Computed values

| formula | symmetry | case | theory | cell volume per atom [Å3/atom] | experimental value |
|---|---|---|---|---|---|
| hexagonal Lu₆MnAs₂ | P6̄2m, No. 189 | - | r²SCAN | 23.2 | - |
| monoclinic VMoO₅ | Cc, No. 9 | - | r²SCAN | 10.9 | VMoO5 (P4/n): volume = 13.30 Å³/atom (diffraction) |
| Ba3SiO3 | Cmce | - | r²SCAN | 21.8 | - |
| InI | Pm-3m | - | r2SCAN+rVV10 | 36.0 | InI (Cmcm): volume = 37.35 Å³/atom (diffraction) |
| cubic perovskite SrHfO₃ | - | - | HSE | 14.0 | - |
| cubic Co₄B₆O₁₃ | I4̄3m, No. 217 | - | r2SCAN+U | 9.1 | volume = 9.11 Å³/atom (diffraction) |
| monoclinic BaMnO₂ | P2₁/c, No. 14 | - | r2SCAN+U | 16.7 | - |
| hexagonal OsO₃ | P6/mmm, No. 191 | - | r²SCAN | 14.1 | - |
| tetragonal BaFeSi₂O₆ | P4/m, No. 83 | - | r2SCAN+U | 14.7 | - |
| tetragonal YCd₂ | I4/mmm, No. 139 | - | r²SCAN | 24.2 | YCd2 (P-3m1): volume = 24.09 Å³/atom (diffraction) |
| tetragonal RbTi₂F₇ | P4/mmm, No. 123 | - | r2SCAN+U | 16.4 | - |
| trigonal Li₆Ga₂Pb | P3̄m1, No. 164 | NM calculation | r²SCAN | 16.4 | - |
| orthorhombic MgI₂ | Pnnm, No. 58 | - | r2SCAN+rVV10 | 33.8 | MgI2 (P-3m1): volume = 34.18 Å³/atom (150 K, diffraction) |
| orthorhombic Eu₂Pd₂Cd | Immm, No. 71 | - | r²SCAN | 23.9 | - |
| tetragonal CaI₂ | I4₁/amd, No. 141 | - | r2SCAN+rVV10 | 41.3 | - |
| monoclinic TlCu₂F₅ | C2/c, No. 15 | - | r²SCAN | 14.5 | - |
| trigonal Lu₂TeO₆ | P3̄1c, No. 163 | - | HSE | 13.1 | - |
| Sr(O2)2 | I4/mcm | - | r²SCAN | 13.8 | - |
| monoclinic Sr₃CaSiI₄ | C2/m, No. 12 | - | r2SCAN+rVV10 | 39.5 | - |
| trigonal LaCuCdAs₂ | P3m1, No. 156 | - | r²SCAN | 23.3 | - |
| tetragonal LiBaPdSi | P4/nmm, No. 129 | - | r²SCAN | 28.4 | - |
| Ca2MnGe2 | C2/m | - | r²SCAN | 22.5 | - |
| tetragonal CdMn₂S₄ | I4₁/amd, No. 141 | - | r2SCAN+rVV10 | 19.9 | - |
| hexagonal CaCoNi₄ | P6/mmm, No. 191 | - | r²SCAN | 13.5 | - |